mercury sulfide (HgS) in P6<sub>3</sub>mc, no. 186 was studied in PET-OMAD-S (machine-learned potential), where its G<sub>Hill</sub> equals 13.38 GPa, its Hill-averaged Young's modulus equals 37.31 GPa, its C<sub>11</sub> equals 77.68 GPa, its C<sub>12</sub> equals 53.83 GPa, its C<sub>13</sub> equals 43.88 GPa and its C<sub>33</sub> equals 90.04 GPa.
Within HSE06@PBE, fluorite-type strontium chloride in Fm-3m, no. 225 (+3% (001) biaxial strain, out-of-plane dimension fixed) is found to have a calculated lowest direct band-gap energy E<sub>dir</sub> of 6.650 eV. Measurements on unstrained SrCl2 (Fm-3m) find a band gap of 7.5 eV (Cl K and L2).
wurtzite aluminum antimonide in P6<sub>3</sub>mc, no. 186 was studied in PBEsol, where its aggregate shear-wave velocity V<sub>S</sub> equals 2.593 km/s and its Debye temperature from elastic constants equals 279.4 K. As measured, AlSb (F-43m) has a transverse speed of sound of 2.84 km/s and a Debye temperature of 292 K (referred to 0 K).
B2 AgMg in Pm-3m, no. 221 was studied in PBEsol, where its mean atomic volume equals 18 Å³/atom. In the lab, it shows a volume of 16.85 Å³/atom (diffraction).
Co<sub>2</sub>IrTa in P4/mmm, no. 123 was studied in PBE, where its DOS near E<sub>F</sub> (about ±0.2 eV) equals 0.787 states/eV per atom and its mean magnitude of the group velocity on the Fermi surface equals 3.107 10⁵ m/s.
RuTaSb in F-43m, no. 216 was studied in PBEsol, where its mean atomic volume equals 19 Å³/atom.
Within PBEsol, Pd3Pb in Pm-3m is found to have a unit-cell parameter a of 4.036 Å, a crystal density of 13.30 g cm⁻³ and an average nearest-neighbor distance ⟨d<sub>NN</sub>⟩ of 2.854 Å. Measurements on Pd3Pb (Pm-3m) find a = 4.024 Å (cubic (fcc)) and a density of 13.32 g/cm³ (synthetic).
AlB2-type yttrium diboride was studied in PBEsol, where its bulk modulus K equals 173 GPa.